Computed values

Mg3NP (Pnma)
functional: PBE
volume: 14.7 Å^3/atom

rhombohedral AlInGa₂O₆ (R3)
functional: PBEsol
volume: 10.1 Å^3/atom

monoclinic PdNi₄ (C2/m)
functional: PET-OMat-S (machine-learned potential)
volume: 11.8 Å^3/atom

monoclinic NaCuO₂ (C2/m)
functional: PBE
volume: 12.2 Å^3/atom
lab value: volume 11.45 Å³/atom (diffraction)